DFT-r2SCAN run on Cs3Rb2CuBiSb (space group R3m, No. 160) finished: atomic volume = 43.4 Å^3/atom
r2SCAN+D3(BJ) run on ScAsO3 (space group R3m, No. 160) finished: atomic volume = 14.4 Å^3/atom
SOGGA run on Ta5Nb3 (space group P4/mmm), +1.5% biaxial strain in the (001) plane finished: atomic volume = 17.8 Å^3/atom
BEEF-vdW run on Ti7Ni (space group I4/mmm, No. 139) finished: atomic volume = 16.2 Å^3/atom
rVV10 run on C3H5NO2 (space group P-1) finished: atomic volume = 8.2 Å^3/atom
DFT-r2SCAN run on BaRhPO6 (space group P-31c, No. 163) finished: atomic volume = 13.5 Å^3/atom
rMS-RPBEl run on CaInAlF6 (space group P312, No. 149) finished: atomic volume = 18.5 Å^3/atom
DFT-PBEsol run on Sc2VAsO8 (space group I-4), +1% uniaxial strain along [001] finished: atomic volume = 10.4 Å^3/atom
SevenNet-l3i5 (machine-learned potential) run on K2TiBr4I2 (space group C2/m), at 6 GPa finished: atomic volume = 28.0 Å^3/atom
MACE-MPA-0 (machine-learned potential) run on MnCoNi2 (space group Pmmm), -0.75% biaxial strain in the (001) plane finished: atomic volume = 11.3 Å^3/atom
DFT-r2SCAN run on SrTl2Se2O8 (space group R-3m, No. 166) finished: atomic volume = 16.4 Å^3/atom
PET-OMAD-S+D3(BJ) (machine-learned potential) run on RuS2 (space group Pnnm, No. 58) finished: atomic volume = 14.6 Å^3/atom [measured: RuS2 (Pa-3): volume = 14.72 Å³/atom (diffraction)]
MACE-MPA-0 (machine-learned potential) run on Cu2SnS2Te (space group Imm2, No. 44) finished: atomic volume = 23.2 Å^3/atom
DFT-PBEsol run on NbRuIrCu (space group Pmmm, No. 47), +2.4% (001) biaxial strain finished: atomic volume = 14.3 Å^3/atom
DFT-PBEsol run on Pb5GeSe3S3 (space group P4/mmm, No. 123) finished: atomic volume = 26.1 Å^3/atom
SevenNet-0 (machine-learned potential) run on Cu6MoO8 (space group Pm-3, No. 200), uniaxially strained by -1.2% along [110] finished: atomic volume = 11.3 Å^3/atom
PET-OMat-S+D3(BJ) (machine-learned potential) run on C8H18N2O4 (space group C2/m, No. 12) finished: atomic volume = 8.1 Å^3/atom [measured: volume = 8.38 Å³/atom (298 K, diffraction)]
DFT-HSE06 run on HfIrGa5 (space group P4/mmm, No. 123) finished: atomic volume = 17.0 Å^3/atom
DFT-PBEsol run on Ge2Sn7C (space group Imm2, No. 44) finished: atomic volume = 28.1 Å^3/atom
DFT-PBEsol run on Y2Mn2Ga2B (space group C2/m), +1% biaxial strain in the (100) plane finished: atomic volume = 16.4 Å^3/atom
DFT-HSE06 run on MgCd3S4 (space group R3m, No. 160) finished: atomic volume = 24.8 Å^3/atom
rVV10 run on C4H9NO2Se (space group P-1, No. 2) finished: atomic volume = 9.0 Å^3/atom
PET-OMAD-S (machine-learned potential) run on wurtzite GaAs, -3% (11-20) biaxial strain finished: atomic volume = 21.9 Å^3/atom [measured: unstrained GaAs (F-43m): volume = 22.59 Å³/atom (diffraction)]
DFT (LDA) run on HfZrB4 (space group P6/mmm, No. 191) finished: atomic volume = 9.7 Å^3/atom
vdW-DF-C09 run on Na3NbS2Se2 (space group Cmm2) finished: atomic volume = 41.2 Å^3/atom
DFT-PBEsol run on TiMn2Mg (space group P4/mmm) (remark: doubtful) finished: atomic volume = 13.9 Å^3/atom
r2SCAN+rVV10 run on Sb4S3 (space group R-3m, No. 166), -1% (0001) biaxial strain finished: atomic volume = 26.5 Å^3/atom
DFT-PBEsol run on SrVF6 (space group R-3m, No. 166), AFM, alternating (10-11) planes finished: atomic volume = 12.6 Å^3/atom
DFT-PBEsol run on Ca4Zr3O10 (space group I4/mmm, No. 139) finished: atomic volume = 13.9 Å^3/atom
DFT-PBEsol run on Nb2N (space group P4_2/mnm, No. 136) finished: atomic volume = 13.4 Å^3/atom
DFT-r2SCAN run on LaInS2 (space group R-3m, No. 166), at p = 1 GPa finished: atomic volume = 28.4 Å^3/atom
rVV10 run on C5H14ClN3 (space group P2_1/c, No. 14), at p = 6 GPa finished: atomic volume = 6.9 Å^3/atom [measured: C5H14ClN3 (P21/c) at ambient pressure: volume = 8.91 Å³/atom (120 K, diffraction)]